Simulation summary

crystal & symmetry & case & method & remark & result & experiment \\
\hline
CdCu$_{2}$SiO$_{4}$ & P-3m1, no. 164 & - & MACE-MPA-0 (machine-learned potential) & - & Hill shear modulus 30.52 GPa; modulus of elasticity (Hill average) 84.05 GPa; single-crystal elastic constant C11 121.7 GPa; single-crystal elastic constant C12 75.06 GPa; single-crystal elastic constant C13 108.9 GPa; single-crystal elastic constant C33 340.1 GPa & - \\
lonsdaleite Si & - & - & DFT-LDA & - & Hill shear modulus 60.46 GPa; modulus of elasticity (Hill average) 149.1 GPa; energy difference ΔE relative to the diamond-type (A4) structure 10.59 meV per atom; Poisson's ratio (Voigt–Reuss–Hill average) 0.233; Vickers hardness predicted by an empirical model 9.130 GPa & Si (Fd-3m): shear modulus 66.6 GPa (isotropic aggregate from single-crystal elastic data), Young's modulus 179 GPa; Si (amorphous): Knoop hardness 1183 kgf/mm²; Si (diamond cubic, Fd-3m): Poisson's ratio 0.28 (300 K, (100) orientation) \\
AlNi$_{2}$Co & R-3m, no. 166 & - & PET-OMat-S (machine-learned potential) & - & Hill shear modulus 73.88 GPa; modulus of elasticity (Hill average) 193.3 GPa; single-crystal elastic constant C11 273.1 GPa; single-crystal elastic constant C12 119.3 GPa; single-crystal elastic constant C13 94.07 GPa; single-crystal elastic constant C33 357.9 GPa & - \\
B2PAs & P-4m2 & - & GFN1-xTB (tight binding) & - & Hill shear modulus 131.3 GPa; modulus of elasticity (Hill average) 308.2 GPa; single-crystal elastic constant C11 349.6 GPa; single-crystal elastic constant C12 34.74 GPa; single-crystal elastic constant C13 89.69 GPa & - \\
Nb$_{7}$ZrN$_{8}$ & Cmmm, no. 65 & - & PET-OMAD-S (machine-learned potential) & - & Hill shear modulus 141.7 GPa; modulus of elasticity (Hill average) 366.6 GPa; Poisson's ratio (Voigt–Reuss–Hill average) 0.294; longitudinal acoustic velocity (polycrystalline average) 7.634 km s⁻¹; speed of sound (shear waves, polycrystal) 4.125 km s⁻¹; Debye temperature derived from elastic moduli 623.2 K & - \\
Cd$_{2}$CaAs$_{2}$ & P-3m1, no. 164 & with the lattice vectors of CaCd$_{2}$P$_{2}$ & GGA-PBEsol & - & Hill shear modulus 37.47 GPa; modulus of elasticity (Hill average) 97.21 GPa; single-crystal elastic constant C11 141.9 GPa; single-crystal elastic constant C12 64.31 GPa; single-crystal elastic constant C13 50.02 GPa & - \\
AgLaSe$_{2}$ & P2$_{1}$2$_{1}$2$_{1}$, no. 19 & - & PET-OMat-S+D3(BJ) (machine-learned potential) & - & Hill shear modulus 19.29 GPa; modulus of elasticity (Hill average) 51.16 GPa; Poisson's ratio (Voigt–Reuss–Hill average) 0.326; longitudinal acoustic velocity (polycrystalline average) 3.441 km s⁻¹; speed of sound (shear waves, polycrystal) 1.748 km s⁻¹; Debye temperature derived from elastic moduli 195.3 K & - \\
Al$_{2}$CuCo & P3m1, no. 156 & - & EAM (force field) & doubtful: it relaxed to a cell whose proportions differ from the given one's by over 8% & Hill shear modulus 33.91 GPa; modulus of elasticity (Hill average) 90.28 GPa; single-crystal elastic constant C11 131.2 GPa; single-crystal elastic constant C12 72.78 GPa; single-crystal elastic constant C13 58.99 GPa; single-crystal elastic constant C33 158.3 GPa & - \\
AlGaPSb & Pmm2, no. 25 & - & GGA-PBE & - & Hill shear modulus 36.49 GPa; modulus of elasticity (Hill average) 90.96 GPa; Poisson's ratio (Voigt–Reuss–Hill average) 0.246; Vickers hardness predicted by an empirical model 5.510 GPa; longitudinal acoustic velocity (polycrystalline average) 5.136 km s⁻¹ & - \\
ordered Si$_{0.5}$Ge$_{0.5}$ & P-6m2, no. 187 & - & PET-MAD-S 1.6 (machine-learned potential) & - & Hill shear modulus 49.24 GPa; modulus of elasticity (Hill average) 121.7 GPa; single-crystal elastic constant C11 148.0 GPa; single-crystal elastic constant C12 49.96 GPa; single-crystal elastic constant C13 29.73 GPa; single-crystal elastic constant C33 175.4 GPa & - \\
ordered Ga$_{0.2}$Sc$_{0.8}$N & I4/m, no. 87 & - & PET-MAD-S 1.6 (machine-learned potential) & - & Hill shear modulus 142.8 GPa; modulus of elasticity (Hill average) 345.4 GPa; single-crystal elastic constant C11 371.8 GPa; single-crystal elastic constant C12 123.4 GPa; single-crystal elastic constant C13 106.0 GPa; single-crystal elastic constant C33 368.0 GPa & - \\
ZrWGe2Si2 & Amm2 & - & PET-OMat-S (machine-learned potential) & - & Hill shear modulus 94.28 GPa; modulus of elasticity (Hill average) 229.8 GPa; Poisson's ratio (Voigt–Reuss–Hill average) 0.219; longitudinal acoustic velocity (polycrystalline average) 5.621 km s⁻¹; speed of sound (shear waves, polycrystal) 3.373 km s⁻¹; Debye temperature derived from elastic moduli 441.6 K & - \\
PtRuPd$_{2}$Ge$_{4}$ & Pm, no. 6 & - & MACE-MPA-0 (machine-learned potential) & - & Hill shear modulus 47.33 GPa; modulus of elasticity (Hill average) 126.9 GPa; Poisson's ratio (Voigt–Reuss–Hill average) 0.341; longitudinal acoustic velocity (polycrystalline average) 4.375 km s⁻¹; speed of sound (shear waves, polycrystal) 2.150 km s⁻¹; Debye temperature derived from elastic moduli 284.0 K & - \\
CoNi4Si10 & Immm & - & GGA-PBEsol & - & Hill shear modulus 67.62 GPa; modulus of elasticity (Hill average) 178.2 GPa & - \\
Hf2Zr2SnS10 & P-3m1 & - & PET-OMAD-S+D3(BJ) (machine-learned potential) & - & Hill shear modulus 31.44 GPa; modulus of elasticity (Hill average) 77.48 GPa; single-crystal elastic constant C11 139.1 GPa; single-crystal elastic constant C12 31.33 GPa; single-crystal elastic constant C13 18.94 GPa; single-crystal elastic constant C33 58.37 GPa & - \\
ordered Sc$_{0.75}$Ga$_{0.25}$N & Pmmm, no. 47 & - & PET-OMat-S (machine-learned potential) & - & Hill shear modulus 126.3 GPa; modulus of elasticity (Hill average) 310.8 GPa; Poisson's ratio (Voigt–Reuss–Hill average) 0.230; longitudinal acoustic velocity (polycrystalline average) 8.625 km s⁻¹; speed of sound (shear waves, polycrystal) 5.107 km s⁻¹; Debye temperature derived from elastic moduli 753.5 K & - \\
LiCuH2 & I-42d & - & MACE-MPA-0 (machine-learned potential) & - & Hill shear modulus 26.49 GPa; modulus of elasticity (Hill average) 68.20 GPa; energy relative to the P4/mmm phase -64.97 meV per atom; Poisson's ratio (Voigt–Reuss–Hill average) 0.287; longitudinal acoustic velocity (polycrystalline average) 5.071 km s⁻¹; speed of sound (shear waves, polycrystal) 2.771 km s⁻¹ & - \\
cubic perovskite TiSrO$_{3}$ & - & - & PET-OMAD-S+D3(BJ) (machine-learned potential) & - & Hill shear modulus 119.7 GPa; modulus of elasticity (Hill average) 295.3 GPa; single-crystal elastic constant C11 355.8 GPa; single-crystal elastic constant C12 99.72 GPa; single-crystal elastic constant C44 114.4 GPa & shear modulus 117 GPa (perovskite, isotropic aggregate value), Young's modulus 285 GPa, C11 318.1 GPa (single crystal, 293 K, ultrasonic), C12 102 GPa (cubic, single crystal, 298 K), C44 124 GPa (single crystal) \\
Ca$_{3}$NP & Pm-3m, no. 221 & - & MACE-MPA-0 (machine-learned potential) & - & Hill shear modulus 47.95 GPa; modulus of elasticity (Hill average) 116.9 GPa; single-crystal elastic constant C11 134.0 GPa; single-crystal elastic constant C12 36.79 GPa; single-crystal elastic constant C44 47.52 GPa; Poisson's ratio (Voigt–Reuss–Hill average) 0.218 & - \\
AlN & F-43m, no. 216 & - & r2SCAN meta-GGA & - & Hill shear modulus 131.2 GPa; modulus of elasticity (Hill average) 326.2 GPa; single-crystal elastic constant C11 307.5 GPa; single-crystal elastic constant C12 163.1 GPa; single-crystal elastic constant C44 195.7 GPa & AlN (P63mc): shear modulus 128 GPa (isotropic average), Young's modulus 320 GPa (295 K, ultrasonic pulse-echo overlap) \\
Ni$_{2}$CoFe & F-43m, no. 216 & - & SevenNet-0 (machine-learned potential) & - & Hill shear modulus 40.18 GPa; modulus of elasticity (Hill average) 109.7 GPa; single-crystal elastic constant C11 141.8 GPa; single-crystal elastic constant C12 131.7 GPa; single-crystal elastic constant C44 110.9 GPa; Poisson's ratio (Voigt–Reuss–Hill average) 0.365 & - \\
InAl2As3 & Imm2 & - & PET-OMAD-S (machine-learned potential) & - & Hill shear modulus 30.71 GPa; modulus of elasticity (Hill average) 79.10 GPa & - \\
low cristobalite (SiO$_{2}$) & - & - & rigid-ion Morse (force field) & - & Hill shear modulus 38.93 GPa; modulus of elasticity (Hill average) 66.28 GPa; single-crystal elastic constant C11 61.07 GPa; single-crystal elastic constant C12 8.69 GPa; single-crystal elastic constant C13 -5.02 GPa; single-crystal elastic constant C33 40.62 GPa & shear modulus 39.1 GPa (α-cristobalite, 298 K, isotropic average), Young's modulus 65 GPa (low cristobalite, 296 K), C11 59.4 GPa (Brillouin scattering), C12 3.8 GPa (Brillouin scattering), C13 -4.4 GPa (single crystal, Brillouin scattering), C33 42.4 GPa (single crystal, Brillouin scattering) \\
body-centered cubic Nb & - & - & CHGNet 0.3.0 (machine-learned potential) & - & Hill shear modulus 9.61 GPa; modulus of elasticity (Hill average) 28.15 GPa; single-crystal elastic constant C11 163.5 GPa; single-crystal elastic constant C12 116.0 GPa; single-crystal elastic constant C44 4.70 GPa; Poisson's ratio (Voigt–Reuss–Hill average) 0.464 & shear modulus 37.5 GPa (bcc), Young's modulus 104.9 GPa (bcc, polycrystal, 298 K), C11 247.4 GPa (bcc, single crystal, ultrasonic), C12 132 GPa (single crystal, 298 K), C44 29.4 GPa (single crystal, 77 K, ultrasonic pulse-echo), Poisson's ratio 0.38 (annealed) \\
CaGe$_{3}$Se$_{2}$S$_{2}$ & P4/mmm, no. 123 & - & GGA-PBEsol & - & Hill shear modulus 40.89 GPa; modulus of elasticity (Hill average) 101.5 GPa; single-crystal elastic constant C11 166.0 GPa; single-crystal elastic constant C12 14.17 GPa; single-crystal elastic constant C13 13.74 GPa; single-crystal elastic constant C33 173.1 GPa & - \\
Co3Ni3Cd2C2 & Pmmm & - & MACE-MPA-0 (machine-learned potential) & - & Hill shear modulus 66.81 GPa; modulus of elasticity (Hill average) 176.4 GPa; Poisson's ratio (Voigt–Reuss–Hill average) 0.320; longitudinal acoustic velocity (polycrystalline average) 5.363 km s⁻¹; speed of sound (shear waves, polycrystal) 2.760 km s⁻¹; Debye temperature derived from elastic moduli 408.9 K & - \\
Al$_{3}$In$_{3}$Sc$_{2}$N$_{8}$ & Cmm2, no. 35 & - & PET-OMAD-S (machine-learned potential) & - & Hill shear modulus 59.07 GPa; modulus of elasticity (Hill average) 157.3 GPa; Poisson's ratio (Voigt–Reuss–Hill average) 0.332; longitudinal acoustic velocity (polycrystalline average) 6.878 km s⁻¹; speed of sound (shear waves, polycrystal) 3.453 km s⁻¹; Debye temperature derived from elastic moduli 488.6 K & - \\
rhombohedral graphite (C) & R-3m, no. 166 & C2/m before relaxation & rev-vdW-DF2 & - & Hill shear modulus 115.8 GPa; modulus of elasticity (Hill average) 279.5 GPa; energy relative to the P63/mmc phase 0.15 meV per atom; Poisson's ratio (Voigt–Reuss–Hill average) 0.207 & C (Fd-3m): Poisson's ratio 0.069 (isotropic average of measured elastic constants); C (diamond, Fd-3m): shear modulus 536 GPa (isotropic-solid value), Young's modulus 1000 GPa \\
Sn$_{2}$PbZn$_{3}$P$_{6}$ & P-4m2, no. 115 & - & GGA-PBE & - & Hill shear modulus 36.87 GPa; modulus of elasticity (Hill average) 92.44 GPa; single-crystal elastic constant C11 121.0 GPa; single-crystal elastic constant C12 22.41 GPa; single-crystal elastic constant C13 45.86 GPa; single-crystal elastic constant C33 93.11 GPa & - \\
In$_{3}$As$_{2}$Sb & Imm2, no. 44 & - & GGA-PBEsol & doubtful & Hill shear modulus 23.99 GPa; modulus of elasticity (Hill average) 62.17 GPa; Poisson's ratio (Voigt–Reuss–Hill average) 0.296; Vickers hardness predicted by an empirical model 3.623 GPa; longitudinal acoustic velocity (polycrystalline average) 3.832 km s⁻¹; speed of sound (shear waves, polycrystal) 2.064 km s⁻¹ & - \\
AlScYN$_{3}$ & P3m1, no. 156 & - & GGA-PBEsol & - & Hill shear modulus 122.8 GPa; modulus of elasticity (Hill average) 306.6 GPa; single-crystal elastic constant C11 374.2 GPa; single-crystal elastic constant C12 130.5 GPa; single-crystal elastic constant C13 97.63 GPa & - \\
AgCo$_{2}$Rh & P3m1, no. 156 & - & PET-OMat-S (machine-learned potential) & - & Hill shear modulus 64.53 GPa; modulus of elasticity (Hill average) 170.6 GPa; single-crystal elastic constant C11 278.3 GPa; single-crystal elastic constant C12 126.5 GPa; single-crystal elastic constant C13 92.16 GPa; single-crystal elastic constant C33 263.0 GPa & - \\